NiIn31Te16S32 (Cm) by r2SCAN+rVV10 => atomic volume 30.7 Å³ per atom
LaPdSn (P-62m) by r2SCAN meta-GGA => atomic volume 24.0 Å³ per atom
Sb(BF4)F4 (P21/c) by r2SCAN+rVV10 => atomic volume 12.5 Å³ per atom
Zn8Ge8Sb15S (C2) by HSEsol => atomic volume 27.4 Å³ per atom
low-temperature monoclinic barium bismuthate (P21/c) by HSE06 hybrid DFT => atomic volume 16.4 Å³ per atom [experimental value: volume 16.36 Å³/atom (diffraction)]
intermetallic Y2PdZn16 (R3m) by r2SCAN meta-GGA => atomic volume 15.5 Å³ per atom
Y4In2O9 (yttrium indium oxide) (P21/c) by r2SCAN meta-GGA => atomic volume 14.7 Å³ per atom
MoNiB2 (Pnma) by r2SCAN meta-GGA => atomic volume 9.1 Å³ per atom
intermetallic YPd2Sn (Fm-3m) by DFT (PBEsol) => atomic volume 18.7 Å³ per atom [experimental value: volume 18.81 Å³/atom (diffraction)]
Cu2ZnSiS4 (Pc) by HSE06 hybrid DFT => atomic volume 18.4 Å³ per atom [experimental value: Cu2ZnSiS4 (Pmn21): volume 18.26 Å³/atom (296 K, diffraction)]
Mg15AuHf8O32 (magnesium gold hafnium oxide) (P1) by r2SCAN meta-GGA => atomic volume 12.9 Å³ per atom
La2B4O9 (P-1) by r2SCAN meta-GGA => atomic volume 10.3 Å³ per atom